DFT results

## Al₃NPAs (space group Imm2), +1% [010] uniaxial strain, lateral dimensions fixed
MVS results
computed E_g: 1.23 eV

## zinc-blende SnGe, pressure: 1 GPa
TM results
computed E_g: 0.00 eV

## AlGa2P2Sb (space group Cm)
DFT (PBEsol) results
computed E_g: 0.74 eV

## Ga₄AsSb₃ (space group R3m)
TPSS results
computed E_g: 0.00 eV
measured: GaAs0.25Sb0.75 (alloy, F-43m): band gap = 0.68 eV (polycrystal, 300 K, optical)

## Ta₂V₃Co intermetallic (space group R3̄m)
BEEF-vdW results
computed E_g: 0.00 eV

## Mg₂GeSe₄ (space group I4̄2m)
DD-r2SCANH results
computed E_g: 3.69 eV
measured: Mg2GeSe4 (orthorhombic, Pnma): band gap = 2.02 eV (single crystal)

## Pb₂CGe (space group R3m)
HSE06 hybrid DFT results
computed E_g: 0.00 eV

## HgZnSe₂ (mercury zinc selenide) (space group Cm)
evGW@r2SCAN results
computed E_g: 0.89 eV

## SrPb₂Te₃ (strontium lead telluride) (space group P3̄m1)
rev-vdW-DF2 results
computed E_g: 1.03 eV

## Ni₃Sn intermetallic (space group P6₃/mmc), uniaxial strain ∥ [11̄00]: -2.4%
vdW-DF-cx results
computed E_g: 0.00 eV
measured: unstrained Ni3Sn (P63/mmc): band gap = 0 eV (a metal, no gap)

## PdAu₂In intermetallic (space group Fm3̄m)
HSE06 hybrid DFT results
computed E_g: 0.00 eV

## BaLaCoO₄ (barium lanthanum cobalt oxide) (space group I4mm)
DFT (PBEsol) results
computed E_g: 0.00 eV